Computed values

AlZnNO [Pmc2_1, no. 26] | BEEF-vdW | calculated widest gap near the Fermi level: 2.186 eV | calculated gap between filled and empty levels: 2.186 eV
Mg3Ca4H14 [P-62m, no. 189], neutral calcium antisite on the magnesium site, 63-atom host supercell | DFT-HSE06 | calculated widest gap near the Fermi level: 4.006 eV | calculated gap between filled and empty levels: 4.006 eV
ordered AgCd0.5Zn1.5GaS4 [P1, no. 1] | optPBE-vdW | calculated widest gap near the Fermi level: 1.464 eV | calculated gap between filled and empty levels: 1.464 eV
Zn3S2Se [P6_3mc, no. 186], neutral hydrogen in an interstitial position, 48-atom host supercell | DFT-PBEsol | calculated widest gap near the Fermi level: 1.488 eV | calculated gap between filled and empty levels: 0.000 eV
B3 BeS, bismuth dopant on a sulfur site, 1 out of 27 | optB88-vdW (remark: doubtful: the moment doesn't fit the electron count, so bands are partly filled on this k-mesh) | calculated widest gap near the Fermi level: 1.625 eV | calculated gap between filled and empty levels: 0.000 eV [observed: undoped BeS (F-43m): band gap 5.5 eV]
FrNiBr3 [P63/mmc], neutral Fr interstitial, 30-atom cell | DFT-PBEsol | calculated widest gap near the Fermi level: 0.342 eV | calculated gap between filled and empty levels: 0.000 eV
KBrF4 [I4/mcm, no. 140], selenium dopant on a fluorine site, 1 out of 16 | GW (G₀W₀@r2SCAN) | calculated widest gap near the Fermi level: 3.680 eV | calculated gap between filled and empty levels: 3.680 eV
MoLa2O6 [I4_1/acd, no. 142], selenium dopant on an oxygen site (4-fold site), 1 out of 24 | DFT-r2SCAN | calculated widest gap near the Fermi level: 1.899 eV | calculated gap between filled and empty levels: 1.899 eV [observed: MoLa2O6 (I41/acd): optical gap 3.65 eV (at an unstated temperature, by reflection spectroscopy, on a powder)]
stannite ZnCu2GeS4 [I-42m, no. 121], vanadium dopant on a germanium site, 1 out of 4 | DFT-HSE06 (remark: doubtful) | calculated widest gap near the Fermi level: 0.933 eV [observed: undoped ZnCu2GeS4 (stannite, I-42m): band gap 2.25 eV (300 K, direct)]
LiTlPb2O6 [R3] | DFT-HSE06 | calculated widest gap near the Fermi level: 1.135 eV | calculated gap between filled and empty levels: 1.135 eV
cubic CdS [F-43m, no. 216], tungsten dopant on a cadmium site, 1 out of 16 | DD-RSH-CAM (remark: doubtful: the run may have ended in a false, metastable or unconverged electronic or spin state) | calculated widest gap near the Fermi level: 2.087 eV | calculated gap between filled and empty levels: 0.000 eV | net spin moment of the cell: 0.250 μB | largest spin moment on one atom: 0.210 μB [observed: undoped CdS (zincblende, F-43m): band gap 2.4 eV (300 K, direct)]
Ca3BSbO3 [P6_3/mmc, no. 194] | DD-RSH-CAM | calculated widest gap near the Fermi level: 3.414 eV | calculated gap between filled and empty levels: 3.414 eV
KAt [Fm-3m] | DFT-HSE06 | calculated widest gap near the Fermi level: 3.920 eV | calculated gap between filled and empty levels: 3.920 eV
ZrPbSc2O6 [R3, no. 146] | AM05 | calculated widest gap near the Fermi level: 3.215 eV | calculated gap between filled and empty levels: 3.215 eV
α-Si3N4, rhenium dopant on a silicon site (site 1 of 2), 1 out of 12 | B3PW91 | calculated widest gap near the Fermi level: 2.015 eV | calculated gap between filled and empty levels: 2.015 eV | net spin moment of the cell: 1 μB | largest spin moment on one atom: 0.812 μB [observed: undoped Si3N4 (P31c): optical gap 5.6 eV (powder, diffuse reflectance edge)]
ordered InTe0.25S0.75 [Pm, no. 6], selenium dopant on a tellurium site, 1 out of 4 | r2SCAN+SOC | calculated widest gap near the Fermi level: 1.375 eV | calculated gap between filled and empty levels: 1.375 eV